Calculated properties

thallium selenoiodide (P4/mnc)
functional: SCAN
E_f: -0.61 eV per atom
measured: formation enthalpy -609.7 kJ/mol (298 K, EMF)

K2CuIn3Se6 (C2/c)
functional: RPBE
remark: it relaxed far from the starting structure
calculated band-gap energy: 0.68 eV

CsCl-type GdRh
functional: optB86b-vdW
volume: 20.2 Å3/atom
measured: volume 20.27 Å³/atom (diffraction)

eitelite Na2Mg(CO3)2
functional: LAK
K0: 88 GPa
measured: bulk modulus 68.6 GPa (single crystal, synchrotron single-crystal XRD in a diamond-anvil cell)